DFT results

r2SCAN run on Tl₅SbO₅ (#36) finished: volume = 20.4 Å³ per atom [observed: volume 19.52 Å³/atom (diffraction)]